Computed values

## KSbF6 (P42/mcm), at 10 GPa
WC results
cell volume per atom: 13.7 Å3/atom

## D022 TaAl3 (I4/mmm), -2% uniaxial strain along [001]
vdW-DF-C09 results
cell volume per atom: 15.6 Å3/atom
observed: unstrained TaAl3 (I4/mmm): volume 15.75 Å³/atom (293 K, diffraction)

## Cs₅RbBr₆ (P2/m), -2.4% strain applied along the [100] axis
PET-OMAD-S+D3(BJ) (machine-learned potential) results
cell volume per atom: 34.5 Å3/atom

## NiAgCuIn (Pmmm)
vdW-DF-cx results
density of states N(E) averaged over approximately EF ± 0.2 eV: 0.411 states/eV per atom
average electron speed at the Fermi level: 6.586 10⁵ m/s

## CdPbO₂ (P4mm)
GLLB-SC results
remark: doubtful
hole effective mass (harmonic mean over directions): 0.814 mₑ

## Ag₉In₂Sn (P3̄m1)
WC results
density of states N(E) averaged over approximately EF ± 0.4 eV: 0.290 states/eV per atom

## InB₃P₄ (P4̄3m)
PBEsol results
K0: 126 GPa

## MoReTe₄ (C2/m)
optB88-vdW results
remark: doubtful: it includes the strain energy of another functional's geometry
ΔEf: 0.04 eV per atom

## TaSiC₂ (R3m)
PBEsol results
density: 7.950 g/cc
⟨dNN⟩: 1.956 Å
lattice parameter a: 3.190 Å
c-axis length: 16.57 Å
average Ta-site bond length (4 nearest neighbors): 2.072 Å

## Mn₃Al (I4/mmm), (001) plane strained biaxially by -1%
PBEsol results
cell volume per atom: 11.9 Å3/atom

## Ti2SiGe (P-6m2), +2% biaxial strain in the (11-20) plane
LDA results
remark: doubtful
density of states N(E) averaged over approximately EF ± 0.2 eV: 0.593 states/eV per atom

## Zr₂Ni₂In (P4/mbm)
PET-OMat-S (machine-learned potential) results
cell volume per atom: 17.3 Å3/atom

## Li3Bi (P63/mmc), -0.8% uniaxial strain along [0001]
PBE+D3 results
hole effective mass (harmonic mean over directions): 0.247 mₑ

## RuRh₃ (P6₃/mmc)
PBE results
ΔEf: 0.04 eV per atom

## In₃PSb₂ (I4̄m2)
RPBE results
theoretical energy gap: 0.00 eV

## tetragonal BaO2 (I4/mmm), +2% biaxial strain in the (110) plane, other dimensions held
PBE results
lowest zone-centre optic mode frequency (negative when imaginary): 60.46 cm^-1
average ε∞: 3.472
orientationally averaged refractive index in the long-wavelength limit: 1.863
observed: unstrained BaO2 (I4/mmm): refractive index 1.85 (at 589 nm, greatest principal value)

## omega-Ti
PBEsol results
density: 4.825 g/cc
⟨dNN⟩: 2.671 Å
lattice parameter a: 4.514 Å
c-axis length: 2.800 Å
d_min(Ti–any atom): 2.606 Å
observed: a = 4.625, c = 2.813 Å (ω, hP2, metastable, decompressed); Ti (α (hcp), P63/mmc): density 4.54 g/cm³ (293 K)

## galena (PbS) (Fm-3m), +0.8% uniaxial strain along [001]
GLLB-SC results
electron effective mass: 0.20 mₑ
observed: PbS (Fm-3m): electron mass 0.16 m_e (300 K, n-type, 1-17e17 cm-3, apparent Faraday mass assuming spherical energy surfaces, Faraday rotation)

## InGaAl2Sb4 (P3m1), -2% biaxial strain in the (0001) plane
PET-MAD-S 1.6 (machine-learned potential) results
cell volume per atom: 29.8 Å3/atom

## ordered PdGe₀.₂₅Si₀.₇₅ (R3)
PBE results
ΔEf: -0.35 eV per atom

## CoZnTe₂ (P3m1), (112̄0) plane strained biaxially by +1.5%
PBE results
lattice parameter a: 4.255 Å
c-axis length: 7.112 Å
density: 5.736 g/cc
⟨dNN⟩: 2.587 Å
minimum distance from Zn to its nearest neighbors: 2.650 Å
longest Zn–neighbour distance in the first coordination sphere: 2.702 Å

## InAlO3 (R3c)
PW91 results
theoretical min. direct gap: 2.183 eV

## Ti₇IrSi₈ (Pm)
MACE-MPA-0 (machine-learned potential) results
ΔEf: -0.70 eV per atom

## PtSe₂, nanosheet
r2SCAN results
electron affinity: 4.39 eV

## SnSi₂CGe₂ (Imm2), (001) plane strained biaxially by +1%
MACE-MPA-0 (machine-learned potential) results
remark: doubtful: it relaxed to a cell whose proportions differ from the given one's by over 8%
cell volume per atom: 19.6 Å3/atom

## MgSnO₂ (P2₁/m), +0.5% strain applied along the [010] axis
PBEsol results
electron effective mass: 0.65 mₑ

## BaSnF₆ (R3̄)
PBE results
lattice parameter a: 6.340 Å
c-axis length: 15.97 Å
density: 3.315 g/cc
⟨dNN⟩: 2.072 Å

## YRe2SiC (Cmcm), -0.75% uniaxial strain along [100]
PBEsol results
density of states N(E) averaged over approximately EF ± 0.2 eV: 0.446 states/eV per atom
total energy per atom referenced to zero strain: 0.638 meV/atom
uniaxial stress (tension positive): -1.284 GPa

## Y₃Cr₃Co₅Sn₄ (P6₃mc)
PBE results
total magnetic moment per atom: 0.65 μB/atom

## ordered Ge₀.₂₅Si₀.₇₅O₂ (P3)
PBE results
electron effective mass: 0.71 mₑ

## Ba₃DyFeS₆ (R3̄c)
PBE results
lattice parameter a: 11.95 Å
c-axis length: 13.38 Å

## PdNiGe₂ (Pmn2₁)
PBE results
cell volume per atom: 15.5 Å3/atom